First-principles data

1. Ti₃P (space group P4₂/n, No. 86), (110) surface: DFT (r2SCAN) work function 3.24 eV
2. film of Ru(0001) on Pt₂Ge₃(100): r2SCAN+rVV10 work of separation per unit area 3.37 J m⁻², d_min (film–substrate) 2.38 Å, contact potential difference Φ(film) − Φ(substrate) 0.345 eV
3. TaN(001) (rock salt structure)/Os(0001) interface: r2SCAN+rVV10 Young contact angle θY 79.2 deg, interfacial separation 2.26 Å
4. film of HfW₂(100) on ZnSiAs₂(100): r2SCAN+rVV10 (remark: this method failed a lab check: work of separation) work of separation per unit area 3.76 J m⁻²
5. film of Ta₂GaC(0001) on AlGaN₂(100) [wurtzite (11-20)]: r2SCAN+rVV10 (remark: this method failed a lab check: work of separation) work of separation per unit area 3.20 J m⁻²
6. Fm-3m BaO(100) on Ibam SiS2(110), fit 2: r2SCAN+rVV10 with HSE06 band edges valence band offset Ev(film) − Ev(substrate) 2.51 eV, conduction band offset Ec(film) − Ec(substrate) 1.86 eV
7. film of Ti₂GaN(0001) on CaS(100): r2SCAN+rVV10 (remark: this method failed a lab check: work of separation) work of separation per unit area 1.36 J m⁻²
8. film of BP(110) on Ta₂O₅(110): r2SCAN+rVV10 work of separation per unit area 0.801 J m⁻², d_min (film–substrate) 1.48 Å, interfacial dipole energy 1.35 eV
9. Fm-3m Na2Se(110) on Pm-3m Ca3SnO(110): r2SCAN+rVV10 with HSE06 band edges valence band offset Ev(film) − Ev(substrate) -3.23 eV, conduction band offset Ec(film) − Ec(substrate) -0.522 eV
10. CaMg₂N₂ (space group P-3m1, No. 164): QSGW with the vertex Eg (QSGW with vertex corrections) 3.98 eV, minimum direct band gap from QSGW with vertex corrections 3.98 eV [expt.: band gap = 3.25 eV (powder, optical reflectance), band gap = 3.2 eV (trigonal P-3m1, powder, 300 K, diffuse reflectance)]
11. P4/mmm Ba2Nb5O9(001) on Imma Zn2SnO4(010) [spinel (110)]: r2SCAN+rVV10 (remark: this method failed a lab check: work of separation) work of separation per unit area 2.18 J m⁻²
12. ZnTe(001) contacted by Cu: DFT (r2SCAN) specific interfacial energy 1.06 J m⁻²
13. Sc₃InB₄ (space group P-6m2, No. 187), (0001) surface: DFT (r2SCAN) specific surface energy 1.30 J m⁻²
14. Fm-3m LiBr(100) on Fm-3m MgSe(100), fit 2: r2SCAN+rVV10 work of separation per unit area 0.228 J m⁻², d_min (film–substrate) 3.08 Å, interfacial dipole energy 0.00300 eV
15. NaBr(100)/hexagonal CdS(10-10) heterostructure: r2SCAN+rVV10 with HSE06 band edges valence band offset Ev(film) − Ev(substrate) -0.923 eV, conduction band offset Ec(film) − Ec(substrate) 2.22 eV
16. film of K₂Te(110) on ZnSe(110): r2SCAN+rVV10 work of separation per unit area 0.500 J m⁻², d_min (film–substrate) 2.72 Å, interfacial dipole energy -2.22 eV
17. Ba₃Au–amorphous Al₂O₃ interface: DFT (r2SCAN) (remark: a learned potential made the glass) work function Φ of the detached electrode 2.29 eV
18. film of InGaAs₂(100) [zincblende (110)] on InP(110): r2SCAN+rVV10 work of separation per unit area 1.64 J m⁻², d_min (film–substrate) 2.37 Å, interfacial dipole energy 0.0937 eV
19. Mg₂SiO₄(101)/AlInN₂(100) [wurtzite (11-20)] heterostructure: r2SCAN+rVV10 with HSE06 band edges valence band offset Ev(film) − Ev(substrate) -1.91 eV, conduction band offset Ec(film) − Ec(substrate) 2.35 eV
20. 1L WSSe (Se side down) in contact with Ca₂N: r2SCAN+rVV10 unrelaxed W_sep 0.964 J m⁻², interfacial spacing 2.75 Å, WF of the contact 3.56 eV, ΔE_vac on adding the sheet 0.922 eV
21. P-3m1 PtSe2(0001) on P63mc GaN(0001)A: r2SCAN+rVV10 with HSE06 band edges (remark: this method failed a lab check: a barrier's change between two metals on one substrate) Schottky barrier height for electrons 0.131 eV, Schottky barrier height for holes 3.07 eV
22. film of LiBr(100) on SrP(10-10): r2SCAN+rVV10 work of separation per unit area 0.844 J m⁻², d_min (film–substrate) 2.40 Å, interfacial dipole energy 0.0971 eV
23. DyScRu2Os2Si2C2 (space group Amm2): DFT (r2SCAN) ΔEf -0.59 eV per atom
24. film of InTe(100) on KCl(100), coincidence cell 2: r2SCAN+rVV10 d_min (film–substrate) 3.07 Å, interfacial dipole energy 0.701 eV